Crystal; Symmetry; Case; Method; Remark; Result; observed
rock-salt EuSe; -; -; PBE0; -; electronic dielectric constant 5.87; electronic permittivity = 5.35 (cubic)
monoclinic Sb5O7I; P21/c, no. 14; -; HSE06+D3; -; calculated Eg 3.55 eV; optical gap = 3.3 eV (2MC, single crystal, 298 K, optical absorption edge)
tetragonal PdS; -; -; BLYP; -; "unit-cell edge length a 6.665 Å; lattice parameter c 6.804 Å"; a = 6.443, c = 6.623 Å (tetragonal)
orthorhombic BaV2O6·H2O; P212121, no. 19; -; rev-vdW-DF2; -; incompressibility 35 GPa; -
CrOCl; Pmmn; -; B3LYP; "it relaxed far from the starting structure; from a calculation that gave no moduli"; "elastic stiffness coefficient c11 123 GPa; elastic stiffness coefficient c12 21.8 GPa; elastic stiffness coefficient c13 -0.1 GPa; elastic stiffness coefficient c33 0.3 GPa; elastic stiffness coefficient c44 -0.1 GPa; elastic stiffness coefficient c66 42.3 GPa"; -
monoclinic Ca4LaO(BO3)3; Cm, no. 8; -; PBEsol; -; formation energy from the elements -3.04 eV atom⁻¹; -
rhombohedral CsGeI3; -; -; r2SCAN; -; "unit-cell edge length a 8.449 Å; lattice parameter c 10.848 Å"; a = 8.358, c = 10.61 Å (293 K, diffraction)
alpha-Bi2Se3; -; -; r2SCAN0; -; "unit-cell edge length a 4.141 Å; lattice parameter c 30.142 Å"; a = 4.14, c = 28.7 Å (tetradymite, 298 K)
monoclinic LiSrBO3; P21/c, no. 14; -; PBEsol; -; formation energy from the elements -2.70 eV atom⁻¹; -
rock-salt CaTe; Fm-3m; -; vdW-DF-cx; -; cell volume per atom 31.5 A^3/atom; volume = 31.93 Å³/atom (diffraction)
Cs2AgBiCl6 double perovskite; -; -; revPBE; -; formation energy from the elements -1.32 eV atom⁻¹; -
rock-salt SrSe; -; at the r2SCAN+rVV10 geometry; G0W0@r2SCAN, plus r2SCAN's shift by spin-orbit coupling; -; calculated Eg 3.88 eV; band gap = 3.81 eV (NaCl type, single crystal, 2 K, indirect, X conduction band to Γ valence band)
GdRh2Si2; I4/mmm; -; LDA; -; cell volume per atom 15.8 A^3/atom; -
rock-salt VN; Fm-3m, no. 225; -; r2SCAN0; -; "elastic stiffness coefficient c33 648 GPa; elastic stiffness coefficient c44 174 GPa; elastic stiffness coefficient c66 174 GPa"; VN (cubic, Fm-3m): C44 = 138 GPa (epitaxial single-crystal film on MgO(001), 1.2 um thick, SAW velocity directional variation)
β-RuP4; P-1, no. 2; at the r²SCAN equilibrium geometry; LAK; -; calculated direct gap Eg^dir 1.76 eV; band gap = 0.64 eV (h, triclinic, powder, 400 to 550 K, thermal gap, twice the resistivity activation energy, resistivity vs temperature)
L12 ScPt3; Pm-3m; -; revPBE+D3; -; unit-cell edge length a 3.935 Å; a = 3.958 Å (ordered Cu3Au type)